{"formula": "tetragonal TcMn2Os", "sg": "No. 123", "xc": "DFT-r2SCAN", "net magnetic moment [μB/atom]": 1.30}
{"formula": "tetragonal CuTiSbS4", "sg": "No. 91", "xc": "r2SCAN+rVV10", "net magnetic moment [μB/atom]": 0.00}
{"formula": "tetragonal VCu3P2", "sg": "No. 115", "xc": "r2SCAN+rVV10", "net magnetic moment [μB/atom]": 0.32}
{"formula": "orthorhombic Ca3Sn", "sg": "No. 62", "xc": "DFT-r2SCAN", "net magnetic moment [μB/atom]": 0.00}
{"formula": "orthorhombic In2Al3N5", "sg": "No. 33", "xc": "DFT-r2SCAN", "net magnetic moment [μB/atom]": 0.00}
{"formula": "orthorhombic Bi2MnSnS6", "sg": "No. 58", "xc": "r2SCAN+rVV10", "net magnetic moment [μB/atom]": 0.00}
{"formula": "Ni2WAl", "sg": "Fm-3m", "xc": "DFT-r2SCAN", "net magnetic moment [μB/atom]": 0.00}
{"formula": "monoclinic NbMn3Os2", "sg": "No. 12", "xc": "DFT-r2SCAN", "net magnetic moment [μB/atom]": 0.00}
{"formula": "orthorhombic FeBr2", "sg": "No. 60", "experimental value": "FeBr2 (P-3m1): saturation moment per atom = 1.416 μB (in a saturating field, 4.2 K, magnetization above the metamagnetic transition at 3.15 T)", "xc": "r2SCAN+U+rVV10", "net magnetic moment [μB/atom]": 0.00}
{"formula": "tetragonal K2Ba2SCl4", "sg": "No. 129", "xc": "DFT-r2SCAN", "net magnetic moment [μB/atom]": 0.00}
{"formula": "monoclinic Bi3Sb5Te2Se7S3", "sg": "No. 11", "xc": "r2SCAN+rVV10", "net magnetic moment [μB/atom]": 0.00}
{"formula": "tetragonal CsRb2In6", "sg": "No. 123", "xc": "DFT-r2SCAN", "net magnetic moment [μB/atom]": 0.00}
{"formula": "monoclinic Sr3Y2Si3", "sg": "No. 7", "xc": "DFT-r2SCAN", "remark": "the magnetic order is undecided", "net magnetic moment [μB/atom]": 0.04}
{"formula": "tetragonal TiNb3Fe4Al16", "sg": "No. 123", "xc": "DFT-PBEsol", "remark": "the magnetic order is undecided", "net magnetic moment [μB/atom]": 0.16}
{"formula": "Ga2AlAs3", "sg": "Imm2", "xc": "DFT-r2SCAN", "net magnetic moment [μB/atom]": 0.00}
{"formula": "Zr4Co2In4Sn", "sg": "P2/m", "xc": "DFT-r2SCAN", "net magnetic moment [μB/atom]": 0.00}
{"formula": "InThMo2N5", "sg": "P21/m", "xc": "DFT-r2SCAN", "net magnetic moment [μB/atom]": 0.00}
{"formula": "monoclinic Pa2W3Si4", "sg": "No. 14", "xc": "DFT-r2SCAN", "net magnetic moment [μB/atom]": 0.00}
{"formula": "SrAg3GaSe4", "sg": "Pnma", "xc": "DFT-r2SCAN", "net magnetic moment [μB/atom]": 0.00}
{"formula": "monoclinic NaMnO2", "sg": "No. 14", "xc": "r2SCAN+U", "net magnetic moment [μB/atom]": 0.00}
{"formula": "orthorhombic Ba2SrAl2N4", "sg": "No. 69", "xc": "DFT-r2SCAN", "net magnetic moment [μB/atom]": 0.00}
{"formula": "BiSb2S5", "sg": "C2/m", "xc": "HSE06+D3", "net magnetic moment [μB/atom]": 0.00}
{"formula": "tetragonal BiScTe3", "sg": "No. 129", "xc": "r2SCAN+rVV10", "net magnetic moment [μB/atom]": 0.00}
{"formula": "tetragonal TaNbS", "sg": "No. 129", "xc": "r2SCAN+rVV10", "net magnetic moment [μB/atom]": 0.00}